First-principles data

Pd$_{3}$Au (space group No. 65), P = 6 GPa / hybrid DFT (HSE06) (remark: doubtful: it relaxed to a cell whose proportions differ from the given one's by over 8%) / V/N 15.1 Å3/atom
MgSrSb (space group No. 139) / BEEF-vdW / V/N 30.3 Å3/atom
BiZnSbO (space group P4/nmm) / MACE-MPA-0 (machine-learned potential) / V/N 20.4 Å3/atom
C5H5ClIAs (space group P21/m), pressure: 3 GPa / r²SCAN+D3(BJ) / V/N 13.4 Å3/atom
UB$_{12}$ (space group No. 225) / PBEsol+SOC / V/N 7.8 Å3/atom; vs experiment: volume 8.01 Å³/atom (diffraction)
Tl2Cu2ZrSe4 (space group C2/m), -0.5% biaxial strain in the (001) plane / hybrid DFT (HSE06) / V/N 23.7 Å3/atom
Ta4CoW5 (space group P4/mmm) / PET-OMat-S (machine-learned potential) / V/N 16.4 Å3/atom
BF$_{2}$ (space group No. 14), P = 1 GPa / rev-vdW-DF2 / V/N 12.1 Å3/atom; vs experiment: BF2 (P21/c) at ambient pressure: volume 14.07 Å³/atom (diffraction)
EuAuTeF (space group P4/nmm) / DFT (PBEsol) / V/N 20.8 Å3/atom
AlCoRuW (space group No. 47) / PET-OMat-S (machine-learned potential) / V/N 13.7 Å3/atom
Fe$_{3}$GeO$_{4}$ (space group No. 121), P = 6 GPa / DFT (PBEsol) (remark: not the ground state) / V/N 12.0 Å3/atom
Ni$_{6}$PdCo$_{2}$Fe$_{3}$ (space group No. 6) / DFT (PBEsol) / V/N 11.0 Å3/atom
PtScNS (space group No. 123) / DFT-LDA / V/N 13.6 Å3/atom
K$_{2}$GeF$_{6}$ (space group No. 164), -1.2% (0001) biaxial strain / vdW-DF-cx / V/N 14.4 Å3/atom; vs experiment: unstrained K2GeF6 (P-3m1): volume 14.13 Å³/atom (diffraction)
AuPt$_{3}$Zr$_{2}$Hf$_{2}$ (space group No. 1) / PET-MAD-S 1.6 (machine-learned potential) / V/N 19.3 Å3/atom
TiAg$_{2}$F$_{6}$ (space group No. 162) / PET-MAD-S 1.6+D3(BJ) (machine-learned potential) / V/N 14.2 Å3/atom
Ta$_{2}$Nb$_{4}$As$_{3}$Bi$_{3}$ (space group No. 8), +1.5% (100) biaxial strain / PET-OMat-S (machine-learned potential) / V/N 20.9 Å3/atom
Ag6CdGa (space group P4/mmm) / DFT (r2SCAN) / V/N 17.4 Å3/atom
TiCoCu (space group I4mm), at 7.5 GPa / EAM (force field) (remark: doubtful: it relaxed to a cell whose proportions differ from the given one's by over 8%) / V/N 12.7 Å3/atom
CdClI (space group P2/m) / MACE-MPA-0+D3(BJ) (machine-learned potential) / V/N 30.2 Å3/atom
Zn$_{3}$Sr$_{2}$BaO$_{6}$ (space group No. 5) / DFT (PBEsol) / V/N 15.5 Å3/atom
MgY2FeO6 (space group C2/m), at 6 GPa / DFT (PBEsol) / V/N 10.3 Å3/atom
SnGe7Se4Te4 (space group Pm) / r²SCAN+rVV10 / V/N 26.5 Å3/atom
Ag$_{6}$CaSb$_{2}$ (space group No. 123) / HSEsol+SOC / V/N 21.0 Å3/atom